Calculated properties

We ran MACE-MPA-0 (machine-learned potential) on AgInS2 in I4/mcm and found that its volume is 21.4 Å³/atom. Measurements on AgInS2 (R-3m) find a volume of 19.76 Å³/atom (diffraction).